First-principles data

Within DFT-r2SCAN, Zr4Ir2N (Fd-3m) is found to have a surface energy of the easiest face's energetically favored termination at the upper limit of the N chemical potential of 1.68 J/m² and a work function Φ for the most stable facet and termination at the N-rich limit of 2.86 eV.
Within DFT-r2SCAN, a (010) slab of Zr<sub>3</sub>Bi<sub>2</sub>Te (Cmcm) (remark: on (010), O next to Zr, H to Bi and Zr) is found to have a dissociation barrier of adsorbed H<sub>2</sub>O (r2SCAN) of 0.51 eV and an energy of the H<sub>2</sub>O dissociation transition state with the r2SCAN functional of -0.82 eV.
Within DFT-HSE06, Zn<sub>2</sub>As<sub>2</sub>O<sub>7</sub> (C2/c) is found to have a computed bandgap of 4.20 eV.
Within DFT-r2SCAN, PdAl<sub>7</sub>Ru<sub>8</sub>O<sub>32</sub> (P-1) is found to have a mean atomic volume of 9.9 Å³ per atom.
Within DFT-r2SCAN, AgPS (Pnma) is found to have a net magnetic moment μ of 0.00 μB/atom.
An interstitial helium atom in Sc<sub>4</sub>ZnGa<sub>3</sub> (R-3m) was studied in DFT-r2SCAN (remark: in a cell of 24 atoms), where its E<sub>bind</sub> (single He interstitial) equals -2.62 eV and its relaxation volume of one He interstitial equals 9.9 Å³.
LuTiTaO6 (P21/c) was studied in r²SCAN (on a learned potential's structures, which DFT didn't relax again where its forces were small, with any size correction from that potential's own relaxations) (remark: here with no correction for the supercell's size), where its interstitial H migration barrier along the lowest-energy path equals 0.597 eV.
The (001) surface of Zr4CuP (P4/mcc) was studied in DFT-r2SCAN, where its E<sub>surf</sub> equals 1.76 J/m².
Within DFT-r2SCAN, RbGe<sub>3</sub>As<sub>3</sub> (Pnma) is found to have a mean atomic volume of 27.7 Å³ per atom.
A (2-10) slab of Ca<sub>35</sub>RuN<sub>12</sub>Te<sub>18</sub> (P1) was studied in r²SCAN+rVV10, where its E<sub>surf</sub> equals 0.73 J/m².
TlSmF4 (Pnma) was studied in DFT-HSE06 (remark: 4f levels left out), where its computed bandgap equals 4.42 eV.
Within HSEsol, Pb3TiO5 (P21) is found to have a mean atomic volume of 17.6 Å³ per atom.
Within G0W0 with spin-orbit coupling, WZ InP is found to have a computed bandgap of 1.50 eV. In the lab, InP (P63mc) shows a band gap of 1.42 eV (nanostructure, 300 K, photoluminescence).
triclinic Ag12 Al11 Bi1 S12 Se12 (P1, triclinic) was studied in r²SCANh, where its formation enthalpy equals -0.81 eV per atom.
Within DFT-HSE06, Ca2Bi2O5 (P21/m) is found to have a formation enthalpy of -1.96 eV per atom.
Within DFT-HSE06, Ag<sub>24</sub>ReP<sub>23</sub>S<sub>24</sub> (Cm) is found to have a computed bandgap of 0.81 eV.
Within r²SCAN+rVV10, InMo<sub>3</sub>Se<sub>3</sub> (P6<sub>3</sub>/m) is found to have a shear modulus μ of 25 GPa and a Young's modulus of 63 GPa.
Within DFT-HSE06, α-quartz SiO<sub>2</sub> (spin-unpolarized) is found to have a computed bandgap of 7.71 eV. Measurements on SiO2 (α-quartz, P3121) find a band gap of 8.9 eV.
Ba3Ti2O7 (I4/mmm) (no spin) was studied in DFT-r2SCAN, where its formation enthalpy equals -3.33 eV per atom.
BaLa<sub>2</sub>ZnO<sub>5</sub> (I4/mcm) was studied in DFT-r2SCAN, where its theoretical density equals 6.74 g cm⁻³, its formation energy with respect to competing phases equals -18 meV/atom and its E<sub>coh</sub> equals 5.91 eV per atom.
Y<sub>2</sub>SbSe (Pmmn) was studied in r²SCAN+rVV10, where its elongation of the equilibrium crystal shape equals 1, its flatness of the equilibrium crystal habit equals 1.02, its Wulff-shape surface energy Σγ_hkl A<sub>hkl</sub>/ΣA_hkl equals 0.685 J/m², its formation energy at a particle size of 5 nm equals -1.558 eV per atom and its equilibrium morphology sphericity equals 0.81.
Sr3Y(BO3)3 (R-3) (ion: H, by: interstitial, directions: 1) was studied in r²SCAN (on a learned potential's structures, which DFT didn't relax again where its forces were small, with any size correction from that potential's own relaxations), where its interstitial H migration barrier along the lowest-energy path equals 0.48 eV.
Within DFT-r2SCAN, a (001) slab of Sr<sub>2</sub>AlO<sub>4</sub> (I4/mmm) is found to have an E<sub>vac</sub> − E<sub>F</sub> of 3.96 eV.
Within DFT-HSE06, AgZnGaTe3 (P-4) is found to have a computed smallest direct gap of 1.20 eV and a computed band gap with SOC of 0.96 eV.
A (10-10) slab of ThNiAl (P-62m) was studied in RPA, on RPBE's structures, where its ΔE_H* (RPA) equals -0.75 eV.
Within r²SCAN+D4, rhombohedral GeSe (R3m) is found to have a net magnetic moment μ of 0.00 μB/atom.
Within r²SCAN+rVV10, a (101) slab of ordered Mg<sub>0.5</sub>Zn<sub>0.5</sub>SnAs<sub>2</sub> (I-4) (remark: may be polar) is found to have an E<sub>surf</sub> of 0.92 J/m².
LiFeAs (P4/nmm) was studied in DFT-r2SCAN, where its B<sub>0</sub> equals 51 GPa. Measurements on it find a bulk modulus of 57.3 GPa (powder, X-ray diffraction in a helium-loaded diamond anvil cell).
BaRu<sub>2</sub>O<sub>6</sub> (P-31m) was studied in DFT-r2SCAN, where its shear modulus μ equals 38 GPa and its Young's modulus equals 100 GPa.
Within DFT-HSE06, ScHI2 (P63/mmc) is found to have a computed bandgap of 2.79 eV.
BiSc<sub>6</sub>O<sub>12</sub> (R-3) was studied in DFT-r2SCAN, where its formation enthalpy equals -3.15 eV per atom.
Within r²SCAN+rVV10, ZnAl<sub>4</sub>As<sub>4</sub>Se (R3m) is found to have a shear modulus μ of 41 GPa and a Young's modulus of 105 GPa.